First-principles data

Calculations on Ga1 Ta2 [P6₃/mmc] with HSEsol+SOC yield an atomic volume of 16.4 Å3/atom.
With r²SCAN+SOC, we obtain for scheelite lanthanum orthoniobate (-1.5% axial strain in the [001] direction) an atomic volume of 14.0 Å3/atom. As measured, unstrained LaNbO4 (C2/c) has a volume of 13.85 Å³/atom (diffraction).
Calculations on MgGa2SnN4 [I-42m] with DFT (PBEsol) yield an atomic volume of 12.6 Å3/atom.
Calculations on Cl6 Cs1 In1 Pb1 [P312] with DFT (r2SCAN) yield an atomic volume of 37.3 Å3/atom.